Task: estimate the r2SCAN meta-GGA result for monoclinic ordered Rb$_{0.4}$Li$_{0.6}$I (C2/m).
Answer: computed band gap 4.60 eV

Task: estimate the M06-SX result for rhombohedral MgLa$_2$VO$_6$ (R-3).
Answer: computed band gap 3.49 eV

Task: estimate the HSE12s result for TaNbV3 (Cm).
Answer: computed band gap 0.00 eV

Task: estimate the HSE06 hybrid DFT result for Rb2InBiI6 (No. 148) ((11-20) plane strained biaxially by -2.4%).
Answer: computed band gap 1.03 eV

Q: What does r²SCAN+SOC give for rhombohedral Sn$_2$Si$_3$C$_4$Ge (R3m)?
A: The computed band gap is 0.00 eV.

Q: What does HSE06 hybrid DFT give for tetragonal Cd$_2$SiS$_4$ (I-42m) (+1% uniaxial strain along [100])?
A: The computed band gap is 3.17 eV.

Q: What does MS2 give for orthorhombic PtAu (Pmmn)?
A: The computed band gap is 0.00 eV.
Experiment gives Au0.5Pt0.5 (alloy) a band gap of 0 eV (metallic, no gap).

Task: estimate the DFT-LDA result for trigonal ZrVBr$_6$ (P-31m).
Answer: computed band gap 0.25 eV

Q: What does mTASK give for orthorhombic HfGeO$_4$ (Cmmm)?
A: The computed band gap is 3.27 eV.

Task: estimate the GW (G0W0 from r²SCAN) result for orthorhombic KSiO$_2$H (Cmcm).
Answer: computed band gap 7.97 eV

Task: estimate the SCAN result for Cs2PdTe2 (Immm).
Answer: computed band gap 0.98 eV

Q: What does HSE06 hybrid DFT give for monoclinic ScIn$_2$AlN$_4$ (P2/m)?
A: The computed band gap is 2.15 eV.

Q: What does r2SCAN meta-GGA give for BiIn2SbTe6 (Pm) (-1.5% biaxial strain in the (001) plane) (remark: doubtful: the gap is so narrow that the bands may be crossed or inverted)?
A: The computed band gap is 0.14 eV.

Q: What does DFT (PBEsol) give for MgCO3 (P321) (+1% uniaxial strain along [0001])?
A: The computed band gap is 4.76 eV.

Task: estimate the HSE12s result for tetragonal Pt$_2$CuZn (I4/mmm).
Answer: computed band gap 0.00 eV

Q: What does optB88-vdW give for Mg2AgAl (P63/mmc) (on the lattice of Mg2PdAl)?
A: The computed band gap is 0.00 eV.

Task: estimate the TM result for Ni3AgN (No. 221) (+3% biaxial (001) strain at constant perpendicular cell length).
Answer: computed band gap 0.00 eV

Task: estimate the HSEsol result for cubic WV (Pm-3m).
Answer: computed band gap 0.00 eV

Q: What does DD-r²SCANH give for trigonal ordered Ga$_{0.75}$Al$_{0.25}$N (P3m1) (-2.4% biaxial strain in the (0001) plane)?
A: The computed band gap is 4.26 eV.
In the lab, Ga0.75Al0.25N (alloy, P63mc) shows a band gap of 3.95 eV (film, 106 nm, 300 K, spectroscopic ellipsometry).

Q: What does HSE12+SOC give for B1 InN (+2.25% shear strain between [110] and [001])?
A: The computed band gap is 1.42 eV.
In the lab, unstrained InN (phase not stated) shows a band gap of 0.7 eV (approximate, revised value).

Q: What does HSE06 hybrid DFT give for rhombohedral Y$_2$Te$_3$ (R-3c)?
A: The computed band gap is 1.92 eV.

Q: What does LDA (VWN) give for alpha-Bi$_2$Se$_3$ (-3% uniaxial strain along [0001]) (remark: doubtful: the gap is so narrow that the bands may be crossed or inverted)?
A: The computed band gap is 0.07 eV.
Experiment gives unstrained Bi2Se3 (R-3m) a band gap of 0.3 eV (298 K).

Q: What does HSE06 hybrid DFT give for HfTiMnIr (P4mm)?
A: The computed band gap is 0.00 eV.

Q: What does vdW-DF give for 3R-AgAlO$_2$ (at 12 GPa)?
A: The computed band gap is 1.54 eV.
In experiments on AgAlO2 (R-3m) at ambient pressure, the optical gap is 3.6 eV (powder, diffuse reflectance).